Calculated properties

With PET-OMat-S (machine-learned potential), we obtain for marcasite-type FeSe<sub>2</sub> (Pnnm, orthorhombic) (under uniaxial strain of +1.2% in the [010] direction) a volume per atom of 16.7 Å³ per atom. As measured, unstrained FeSe2 (Pnnm) has a volume of 16.52 Å³/atom (198 K, diffraction).

Calculations on HfZrNb<sub>2</sub>O<sub>8</sub> (C222, orthorhombic) with SevenNet-l3i5 (machine-learned potential) yield a volume per atom of 14.1 Å³ per atom.

With EAM (force field), we obtain for FeAu<sub>2</sub>Ni (P4/mmm, tetragonal) (remark: not the ground state; without LO-TO splitting) a highest-frequency Γ mode without LO–TO splitting of 204 1/cm.

Calculations on W<sub>4</sub>S<sub>5</sub>Se<sub>3</sub> (Pm, monoclinic) (-1% biaxial strain parallel to (001)) with GW (G0W0 from PBE) yield a theoretical electronic band gap of 1.23 eV.